Calculated properties

When Ta3Mo2 (#139) is calculated with r²SCAN, the cell length a is 3.231 angstrom, the length of lattice vector c is 16.19 angstrom, the density is 14.44 g/cm^3 and the average nearest-neighbor distance is 2.766 angstrom.

We ran r²SCAN on RuSi2 (Fm-3m) and found that its theoretical bandgap energy is 0.00 eV.

We ran r2SCAN+rVV10 on kesterite Cu2ZnSnSe4 (#82) (+1% biaxial strain in (100), no Poisson relaxation) and found that its energy difference ΔE with respect to the unstrained lattice is 2.017 meV atom⁻¹ and its half-trace of the in-plane stress tensor (compression negative) is 1.389 GPa.

When Sc3ZrCu2 (#123) is calculated with LDA (VWN), the electronic density of states near the Fermi level (within about 0.2 eV) is 0.954 states/eV per atom.

When MgLu3N (#221) is calculated with HSE06 (remark: without LO-TO splitting), the highest phonon wavenumber at q = 0 (without LO–TO splitting) is 336 cm^-1.

When TiAg2 (#139) is calculated with PBEsol, the E_form is 0.01 eV per atom.

We ran MS2 on LiTaOsSn (F-43m) and found that its electron effective mass is 0.41 m₀.

We ran r2SCAN+D3(BJ) on TiMoReS6 (Cm) and found that its min. optical phonon freq. at Γ (imag. as negative) is 114.6 cm^-1.

We ran revTPSS on BaPb2Te3 (#164) and found that its V/N is 37.4 Å³/atom.

We ran HSE06 on LuIn2Te2S2 (#8) and found that its theoretical bandgap energy is 0.00 eV.

When Li4Ba2Ca2SbAs3 (#8) is calculated with r²SCAN (remark: doubtful), the electron effective mass is 0.45 m₀.

When Ba2ZrGeO6 (Fm-3m) is calculated with PET-OMAD-S (machine-learned potential) (remark: without LO-TO splitting), the highest phonon wavenumber at q = 0 (without LO–TO splitting) is 736 cm^-1.

When GaAlP2 (Pmm2) is calculated with PBEsol (remark: without LO-TO splitting), the highest phonon wavenumber at q = 0 (without LO–TO splitting) is 448 cm^-1.

We ran PBEsol on SmNi2P2 (Fmmm) (+3% biaxial strain in the (001) plane) and found that its V/N is 14.6 Å³/atom.

When Cs2KMoBrF5 (I4mm) (+1.5% biaxial strain in the (001) plane) is calculated with r²SCAN, the min. optical phonon freq. at Γ (imag. as negative) is 45.78 cm^-1.

When tungstenite (WS2) (#194) is calculated with B3LYP, the theoretical bandgap energy is 2.06 eV. When it is measured, the band gap is 1.35 eV (2H).